DFT results

With HSE06@PBE, we obtain for Ba2H3NO6 (P-62m) (under biaxial strain of +2.4% in the (0001) plane) a calculated direct gap E_g,dir of 4.692 eV. Calculations on lanthanum yttrium aluminum oxide (La2YAl3O9) (Cmmm) (at 3 GPa) with PBE0@PBE yield a calculated direct gap E_g,dir of 6.002 eV. With AM05, we obtain for LuAgZnP2 (P3m1) (+1% uniaxial strain along [0001]) a calculated direct gap E_g,dir of 0.705 eV. Measurements on unstrained SrTe (Fm-3m) find a smallest direct gap of 3.6 eV (optical spectroscopy). With r²SCAN, we obtain for B1 SrTe (under biaxial strain of -0.8% in the (001) plane) a calculated direct gap E_g,dir of 2.849 eV. With AM05, we obtain for double perovskite Sr2AlTaO6 a calculated direct gap E_g,dir of 3.603 eV. Calculations on In3Ga3Se5Te (Cm) with HSE06@PBE yield a calculated direct gap E_g,dir of 1.044 eV. With GW (G₀W₀@PBE), we obtain for NaHF2 (R-3m) a calculated direct gap E_g,dir of 11.43 eV. When unstrained BaHgGeSe4 (Ama2) is measured, the band gap is 2.49 eV (powder). Calculations on BaHgGeSe4 (Ama2) (+5.4% [001]/[010] shear strain) with r²SCAN yield a calculated direct gap E_g,dir of 1.617 eV. Calculations on ordered CsGeCl1.5Br1.5 (P-4m2) (at 2 GPa) with HSE06 yield a calculated direct gap E_g,dir of 0.990 eV. With PBE, we obtain for TiSiO4 (P2_1/c) (keeping the GeSiO4 lattice) a calculated direct gap E_g,dir of 1.620 eV. With HSE06@PBE, we obtain for Ge2Bi2Te5 (Cm) a calculated direct gap E_g,dir of 0.569 eV. Calculations on B1 CaTe with HSE06@PBE yield a calculated direct gap E_g,dir of 3.573 eV.